* Sn2Ag3Ni3 (Pm): DFT (r2SCAN) (remark: doubtful: it includes the strain energy of another functional's geometry) formation energy 0.09 eV per atom
* AlScN2 (P3m1): PET-OMat-S (machine-learned potential) formation energy -1.49 eV per atom
* VO (vanadium(II) oxide) (Pm-3m): DFT-PBEsol volume 9.7 Å³ per atom; vs experiment: VO (Fm-3m): volume 8.57 Å³/atom (diffraction)
* AlBaSiH (P3m1), +2% equibiaxial strain in (10-10): DFT-PBEsol volume 21.0 Å³ per atom
* Mg2PbSe3 (P-3m1): PET-OMat-S (machine-learned potential) lowest optical phonon at the zone centre (negative if imaginary) 55.42 cm⁻¹
* W2TeO9 (P4/mmm), +1% equibiaxial strain in (001): rev-vdW-DF2 density of states within about 0.4 eV of the Fermi level 0.134 states/eV per atom
* B2 MgY (Pm-3m): CHGNet 0.3.0 (machine-learned potential) volume 27.5 Å³ per atom; vs experiment: volume 27.20 Å³/atom (diffraction)
* HfZr2S3Se3 (P3m1), -4.5% uniaxial strain along [11-20]: r2SCAN+D3(BJ) energy relative to the unstrained cell 21.29 meV/atom, uniaxial stress, positive in tension -6.479 GPa
* Al10FeTa (P312): DFT-PBEsol formation energy -0.15 eV per atom
* tetragonal CsO2 (I4/mmm): DFT (LDA) (remark: without LO-TO splitting) highest zone-center phonon 1204 cm⁻¹; vs experiment: highest zone-centre phonon 1134 cm⁻¹ (powder, 295 K, Raman)
* Cu3Au-type Zn3Ti: DFT-PBEsol lattice constant a 3.854 Å, density 7.078 g/cm³, mean distance to the nearest neighbour 2.725 Å, shortest distance from Zn to its first shell of neighbours 2.725 Å, longest distance from Zn to its first shell of neighbours 2.725 Å; vs experiment: a = 3.94 Å (cubic)
* Nb2AsP (Imm2), +1% strain along the [100] axis, no transverse cell relaxation: DFT (LDA) (remark: doubtful) density of states within about 0.2 eV of the Fermi level 0.187 states/eV per atom
* CdGePAs (R3m): DFT (LDA) calculated band gap 0.00 eV
* Hf3Zr4Ge (Pmm2): DFT (LDA) (remark: doubtful: it includes the strain energy of another functional's geometry) formation energy -0.09 eV per atom
* GeSi3 (P-4m2): DFT (r2SCAN) elastic constant C33 157.9 GPa, elastic constant C44 78.99 GPa
* Ti2ZrHfS8 (P3m1), +1.5% equibiaxial strain in (0001): HSEsol (remark: doubtful: the step to a band edge, which was taken from another method's bands, may not hold here) calculated band gap 0.76 eV
* Sn5Nb6Gd (R-3m): PBE+U lattice constant a 5.839 Å, lattice constant c 51.94 Å
* TiS2, sheet: DFT (r2SCAN) calculated band gap 0.37 eV
* Ni3Cd3S4 (Pm): DFT-PBEsol density 5.545 g/cm³, mean distance to the nearest neighbour 2.275 Å, lattice constant a 6.833 Å, lattice constant b 3.939 Å, lattice constant c 7.489 Å, β of the conventional cell 107.6 °
* orthorhombic ZnSiN2 (Pna21), at 15 GPa: DFT (LDA) electron effective mass 0.39 electron masses
* L12 Tl3La (Pm-3m): DFT (LDA) (remark: doubtful: it includes the strain energy of another functional's geometry) formation energy -0.43 eV per atom; vs experiment: formation enthalpy -181 kJ/mol (AuCu3 type, 298 K, calorimetry)
* SnCa6O8 (Fm-3m): DFT-PBE hole mass (harmonic mean over directions) 1.081 m_e
* ScZrCo4 (F-43m): SevenNet-0 (machine-learned potential) lowest optical phonon at the zone centre (negative if imaginary) 105.0 cm⁻¹
* WVO5 (Pmm2): PET-OMat-S (machine-learned potential) bulk modulus 157 GPa
* AlGaAu (F-43m): DFT-PBEsol density of states within about 0.2 eV of the Fermi level 0.293 states/eV per atom, mean Fermi velocity 11.42 10⁵ m/s, shear modulus (Hill average) 28.95 GPa, Young's modulus (Hill average) 79.57 GPa, elastic constant C11 129.0 GPa, elastic constant C12 93.53 GPa
* Ba4BiSb (I4mm), -2% biaxial strain in the (001) plane: DFT-PBEsol (remark: doubtful) density of states within about 0.2 eV of the Fermi level 0.717 states/eV per atom
* HfTiVN3 (I4mm): MACE-MPA-0 (machine-learned potential) bulk modulus 254 GPa
* SnCo (P6_3/mmc): WC magnetic moment 0.38 μB per atom
* Au2BaPAs (I4mm): DFT-PBEsol density of states within about 0.2 eV of the Fermi level 0.246 states/eV per atom
* BiFeSrBaO6 (F-43m), under an applied pressure of 2 GPa: DFT-PBEsol (remark: not the ground state) volume 13.5 Å³ per atom
* rhombohedral elemental bismuth (R-3m): DFT (r2SCAN) (remark: without LO-TO splitting) highest zone-center phonon 114 cm⁻¹; vs experiment: highest zone-centre phonon 90 cm⁻¹ (rhombohedral, single crystal, 300 K, Raman scattering)
* GaTlPAs (Pmm2): DFT-PBE bulk modulus 55 GPa